DFT results

Crystal  Symmetry  Case  Functional  Remark  Result  lab value
NaHSe  P21/m  -  r2SCAN  -  ΔHf -0.7 eV/atom  NaHSe (phase not stated): formation enthalpy -27.8 kcal/mol (298 K)
orthorhombic K₃VS₂Se₂  Cmm2  -  PBEsol  -  Debye temperature from elastic wave velocities 121.0 K  -
tetragonal Mg₂ZrCu₄Ge  P4/mmm  -  HSE06  -  calculated energy gap 0.0 eV  -
VW2C2  Immm  -  PBEsol  without LO-TO splitting  highest phonon wavenumber at q = 0 (without LO–TO splitting) 716 cm⁻¹  -
tetragonal CeScSi  I4/mmm  biaxial ε∥ = -3%, (001) plane  PBEsol  -  net spin moment 0.3 μB/atom  -
inverse Heusler Mn₂RuSn  F4̄3m  biaxial ε∥ = -1.5%, (111) plane  HSE06  -  frequency of the lowest Γ-point optical mode (negative values denote imaginary frequencies) 141.6 cm⁻¹  -
rhombohedral InGa₂BP₄  R3m  -  PBEsol  without LO-TO splitting  highest phonon wavenumber at q = 0 (without LO–TO splitting) 708 cm⁻¹  -
trigonal SiBiS₃  P3̄1m  -  LDA  -  ΔHf -0.6 eV/atom  -
MnPdPt2O6  Cmmm  -  PBEsol  not the ground state  volume 11 Å³/atom  -
tetragonal MoW₃S₁₂  P4  -  LDA  doubtful: it includes the strain energy of another functional's geometry  ΔH_mix relative to WS₃ (P4/ncc) and MoS₃ (P4/ncc) -0.117 meV atom⁻¹  -
orthorhombic Ag₃PSe₄  Pmn2₁  -  r2SCAN  -  volume 24 Å³/atom  -
rhombohedral TiV₂C₂  R3̄m  -  r2SCAN  -  bulk resistivity × MFP, c direction 21.27 10⁻¹⁶ Ω m²  -
tetragonal CaZrIr₂  P4/mmm  -  optB88-vdW  doubtful  average DOS within approximately ±0.2 eV of the Fermi level 0.414 states/eV per atom; mean Fermi speed 4.781 10⁵ m/s  -
L12 FePd₃  -  biaxial ε∥ = +3%, (110) plane  PBEsol  -  average DOS within approximately ±0.2 eV of the Fermi level 0.915 states/eV per atom; mean Fermi speed 2.911 10⁵ m/s; electron spin polarization in an energy window around EF -49.23 %; maximum local spin moment 3.359 Bohr magnetons; E_strained − E_unstrained 26.39 meV atom⁻¹; average in-plane normal stress (+ tensile, − compressive) 9.643 GPa  unstrained FePd3 (ordered AuCu3 type, Pm-3m): ordered moment 2.73 μB (for Fe)
orthorhombic KBa₂BiO₅  Immm  -  MACE-MPA-0 (machine-learned potential)  -  frequency of the lowest Γ-point optical mode (negative values denote imaginary frequencies) -71.17 cm⁻¹  -
cubic Cu₆Ga₂N  Fm3̄m  -  PET-OMAD-S (machine-learned potential)  -  ΔHf 0.1 eV/atom  -
orthorhombic WSiC₂  Pmc2₁  -  PBEsol  -  ΔHf 0.3 eV/atom  -
rhombohedral KTlSn₂Br₆  R3  -  r2SCAN  doubtful: it relaxed to a cell whose proportions differ from the given one's by over 8%  hole effective mass (harmonic mean over directions) 0.542 m0; shear modulus (VRH average) 2.13 GPa; E_VRH 5.81 GPa; max. Γ phonon freq. (computed cell) 174.8 cm⁻¹; ΔH_mix relative to TlSnBr₃ (R3c) and KSnBr₃ (R3c) 0.209 meV atom⁻¹; Poisson's ratio νH in the Hill approximation 0.366  -
orthorhombic Cu₄Si  Cmmm  -  PBEsol  -  calculated energy gap 0.0 eV  -
Mn4Ru2AlGa5  I4mm  -  r2SCAN  not the ground state  volume 14 Å³/atom  -
CoV2S6  C2/m  -  rVV10  without LO-TO splitting  highest phonon wavenumber at q = 0 (without LO–TO splitting) 417 cm⁻¹  -
MgIn8  I4/mmm  -  HSE12s  -  calculated energy gap 0.0 eV  -
monoclinic Fr₂CuAgS₃O  Cm  -  PBEsol  -  ΔHf -0.6 eV/atom  -
Nb2CSb MAX phase  P63/mmc  -  SevenNet-l3i5 (machine-learned potential)  -  shear modulus (VRH average) 42.36 GPa; E_VRH 116.6 GPa; elastic stiffness c11 207.2 GPa; elastic stiffness c12 125.0 GPa; elastic stiffness c13 132.6 GPa; elastic stiffness c33 214.2 GPa  -
tetragonal Zn₂NiCu  P4/mmm  -  HSE06  -  calculated energy gap 0.0 eV  -
rhombohedral SrCaZrPbO₆  R3  -1.6% uniaxial strain parallel to [11̄00]  PBEsol  -  frequency of the lowest Γ-point optical mode (negative values denote imaginary frequencies) 108.8 cm⁻¹; average electronic part of the relative permittivity 5.038; n∞ (orientational average) 2.244  -
cubic ScAlIn  F4̄3m  -  SevenNet-l3i5 (machine-learned potential)  -  frequency of the lowest Γ-point optical mode (negative values denote imaginary frequencies) 157.5 cm⁻¹  -
LiZrRuP  F-43m  -  PBEsol  -  calculated energy gap 1.2 eV  -
rhombohedral HgZrF₆  R3̄  -  r2SCAN  doubtful: it relaxed to a cell whose proportions differ from the given one's by over 8%  static εr 9  -
rhombohedral In₂BiSe  R3̄m  -  PBEsol  -  ΔHf -0.2 eV/atom  -
trigonal Ti₃Si₅C₈  P3m1  -  PET-MAD-S 1.6 (machine-learned potential)  without LO-TO splitting  highest phonon wavenumber at q = 0 (without LO–TO splitting) 876 cm⁻¹  -
Zr2N2Se  P63/mmc  at 8 GPa  mBJ  -  calculated direct gap Eg,dir 2.183 eV  -